[PBEsol] HgZnSeTe [Cc, #9]: computed band gap = 0.0 eV
[BEEF-vdW] CdHgSe2 [P4/mmm]: computed band gap = 0.0 eV
[r²SCAN+rVV10] SnSTe [P6_3mc, #186], uniaxial strain ε = +1% along [1-100]: computed band gap = 0.0 eV
[HSE06] SrSiO3 [Pm-3m]: computed band gap = 4.8 eV
[revM06] InGa2AlP4 [P-4m2, #115]: computed band gap = 3.4 eV
[HSE06] GaGeP [P3m1, #156]: computed band gap = 1.4 eV
[r²SCAN-L] ordered CoS0.5Te0.5 [P-4m2, #115]: computed band gap = 0.0 eV
[PBEsol] Nb5Zn [P-62m, #189], using the Zr5Zn cell parameters: computed band gap = 0.0 eV
[HSEsol] SmIr2Ge2 [I4/mmm]: computed band gap = 0.0 eV
[HSEsol+SOC] La2NiZnC [P4/mmm]: computed band gap = 0.0 eV
[TASK] TeO3 [R-3c]: computed band gap = 2.4 eV; vs lab value: band gap 3.25 eV (VF3-type rhombohedral (phase I, beta-TeO3), powder)
[HSE06] InBP2 [R3m, #160], uniaxial strain ε = +2.4% along [1-100]: computed band gap = 0.6 eV